Computed values

## Cu2ZnIn2S5 (C222_1, #20)
hybrid DFT (HSE06) results
formation energy per atom: -0.70 eV per atom

## CuCdAlTe3 (I-42d, #122)
r2SCAN+rVV10 results
formation energy per atom: -0.42 eV per atom

## KYS2 (R-3m, #166)
r2SCAN+rVV10 results
formation energy per atom: -2.21 eV per atom

## CaNiGe2 (Cmcm, #63)
DFT (r2SCAN) results
formation energy per atom: -0.57 eV per atom

## AuSb15Si16Te48 (P1)
r2SCAN+rVV10 results
formation energy per atom: -0.13 eV per atom

## Cu5Al6 (Immm, #71)
DFT (r2SCAN) results
formation energy per atom: -0.18 eV per atom

## YbRe3O12 (P6_3/m, #176)
DFT (r2SCAN) results
formation energy per atom: -2.06 eV per atom

## BaIn2Se4 (Fddd, #70)
hybrid DFT (HSE06) results
formation energy per atom: -1.21 eV per atom

## Bi3Se4 (R-3m, #166)
r2SCAN+D4 results
formation energy per atom: -0.34 eV per atom
experimental value: formation enthalpy = -204.5 kJ/mol (powder, 298 K, EMF of concentration cells)

## SrPt3Ag2 (P6/mmm, #191)
DFT (r2SCAN) results
formation energy per atom: -0.47 eV per atom

## Ba3Zn2P4 (C2/m)
hybrid DFT (HSE06) results
formation energy per atom: -0.96 eV per atom

## Gd4C2Cl5 (Immm, #71)
DFT (r2SCAN) results
formation energy per atom: -1.86 eV per atom